DFT results

formula & space group & case & theory & result & experimental value \\
\hline
Hf6GaAs2 & P3, No. 143 & - & SOGGA & calculated band-gap energy 0.00 eV & - \\
Ir3Co4 & Immm & at 6 GPa & r²SCAN & density of states N(E) averaged over approximately E_F ± 0.2 eV 1.200 states/eV per atom; spin polarization near E_F -29.49 %; maximum local spin moment 1.990 μB & - \\
LaAlAs2O6 & R-3, No. 148 & - & r²SCAN & formation energy per atom -2.38 eV/atom & - \\
SnS2 (tin(IV) sulfide) & R-3m, No. 166 & - & r2SCAN+D3(BJ) & calculated band-gap energy 1.71 eV & SnS2 (P-3m1): band gap = 2.28 eV (single crystal, XPS and inverse photoemission) \\